DFT results

Calculations on the (10-10) surface of InBi in P63/mmc (14.4 Å film) with PBEsol yield a ⟨d_NN⟩ of 3.111 angstrom, a separation of the film's two opposite outermost atomic planes of 12.68 angstrom and a separation of the closest pair of atoms of 3.064 angstrom.
Calculations on an isolated sheet of gallium tantalum telluride (GaTaTe₄) in P2/m (2-layer slab) with PBE+D3(BJ) yield a density of states within about 0.2 eV of the Fermi energy of 0.415 states/eV per atom.
With MEAM (force field), we obtain for CoCu3 in Cmcm a Voigt–Reuss–Hill shear modulus of 58.48 GPa, a polycrystalline Young's modulus (Hill) of 155.9 GPa, a Poisson's ratio from the Hill-averaged bulk and shear moduli of 0.333, an isotropic aggregate V_P of 5.152 km s⁻¹, a transverse elastic wave velocity in the polycrystal of 2.576 km s⁻¹ and a Debye temperature Θ_D from the average sound velocity of 378.4 K.
With HSE06@PBE, we obtain for a CdCaS₂O₈(010) slab in Amm2 (thickness t = 6.9 Å) an E_vac − E_VBM of 8.9 eV.
With PBE, we obtain for an isolated sheet of SnGeTe₄ a ⟨d_NN⟩ of 2.878 angstrom, a thickness d from the bottommost to the topmost atom of 3.589 angstrom, a lattice parameter a of 3.957 angstrom, a lattice parameter b of 6.981 angstrom and an average distance from Te to its 3 nearest neighbors of 2.905 angstrom.
Experiment gives Cr2Te3 (P-31c) a net moment of 0.8 μB/atom (from magnetisation measurements). With PBEsol, we obtain for chromium telluride (Cr₂Te₃) in R-3 a net magnetic moment μ of 1.2 μB per atom.
With r2SCAN, we obtain for Si substituting for Co in CuCo2S4 in Fd-3m (25% Si) a lattice parameter a of 9.487 angstrom, a ⟨d_NN⟩ (dopant site, 6-fold coordination) of 2.289 angstrom and a relative change in volume per atom of 2.006 %.
Calculations on a Ruddlesden-Popper SnBa₂O₄(001) slab in I4/mmm (thickness t = 6.6 Å) with HSE06@PBE yield an EA of 1.1 eV.
Calculations on a sheet of BN in P-6m2 (3 layers) with rev-vdW-DF2 yield an effective mass of electrons of 0.52 m0.
Calculations on a Ti dopant on a Ta site (Ti_Ta) in intermetallic Ta₂V₃Mn in R-3m (25% Ti doping) with PBE yield a density of states within about 0.4 eV of the Fermi energy of 0.647 states/eV per atom.
With SCAN, we obtain for cesium aluminum sulfide (CsAlS₂) in C2/c an effective mass of electrons of 0.34 m0.
With PBEsol, we obtain for a neutral native Ge interstitial (Geᵢ) in Ni₄Hf₄Si₃Ge in P-43m (24-atom supercell, referenced to the pure elements) (remark: doubtful: it includes the strain energy of another functional's geometry) a defect formation energy of 3.2 eV.
Calculations on an AlTlPAs(11-20) slab in P3m1 (thickness t = 8.2 Å) with HSE06+D3(BJ) yield a computed E_g of 1.5 eV.
With PBEsol, we obtain for indium gallium phosphide (In₄GaP₅) in R3m a formation energy from the elements of -0.2 eV atom⁻¹.
Calculations on YSc2In2N5 in C2/m with PBE yield a Debye temperature Θ_D from the average sound velocity of 566.7 K.
With LDA, we obtain for a neutral Te vacancy (VTe) (site 5 of 6) in a sheet of InBi₂SbTe₆ (20-atom supercell, referenced to the pure elements) (remark: doubtful: it includes the strain energy of another functional's geometry) a defect formation energy of 1.0 eV.